Calculated properties

Formula, Space group, System, Functional, Volume [Å³ per atom], observed
CdTiGa2, P4/mmm, -, HSE06, 16.8, -
Fe3CoNi8, Cmmm, +1% biaxial strain in the (001) plane, HSE06, 11.3, -
PbGe3, P-4m2, -, LDA, 26.1, -
AgAu3In, P-1, -, PBEsol, 18.8, -
TiAu4, I4/m, "biaxial ε∥ = +1%, (001) plane", PET-MAD-S 1.6 (machine-learned potential), 17.1, -
Ta2Se, P4/nmm, -2% biaxial strain in the (001) plane, HSE06+D3(BJ), 16.8, unstrained Ta2Se (P4/nmm): volume 18.67 Å³/atom (diffraction)
C8H6Br4, P-1, at p = 2 GPa, HSE06+D3, 13.3, "C8H6Br4 (P-1) at ambient pressure: volume 14.70 Å³/atom (100 K, diffraction)"
Ta5Nb4, I4/mmm, -1.5% uniaxial strain along [001], r2SCAN, 18.0, -
TaMoW2Co8, P3m1, -, r2SCAN, 11.9, -
Ti6NO, R-3, -, HSE06, 13.5, -
MgAg2SiTe4, I-42m, -, PET-OMAD-S (machine-learned potential), 30.6, -
Cs2HAuI6, I4/mmm, -, r2SCAN, 41.7, -
Ni2Se, Cmcm, [001] axis strained uniaxially by -1%, r2SCAN+rVV10, 15.2, -
Zr3RhFe2Al3, P-62m, -, PBEsol, 15.8, -
MoIrSi, P-62m, -, MACE-MPA-0 (machine-learned potential), 14.0, -
SiSn, I-4, -, SevenNet-l3i5 (machine-learned potential), 27.5, -
C5H3Cl2HgI2As, C2/c, -, r2SCAN+D3(BJ), 21.6, -
FeB4, Pnnm, [010] axis strained uniaxially by +2%, OFR2, 7.2, unstrained FeB4 (Pnnm): volume 7.28 Å³/atom (diffraction)
C4Br4S3, P-1, +0.75% biaxial strain in the (010) plane, rVV10, 22.5, -
CoPt3Ni3, Imm2, -, EAM (force field), 12.5, -
Rh3Ni3Cu2Al8, P4/mmm, -, PBEsol, 12.6, -
orthorhombic Cu2ZnSiS4, -, [010] axis strained uniaxially by +3%, PBEsol, 17.9, "unstrained Cu2ZnSiS4 (Pmn21): volume 18.26 Å³/atom (296 K, diffraction)"
TaSn, P63/mmc, -, r2SCAN, 27.3, -
MoPdB2, Pnma, -, PBEsol, 10.5, -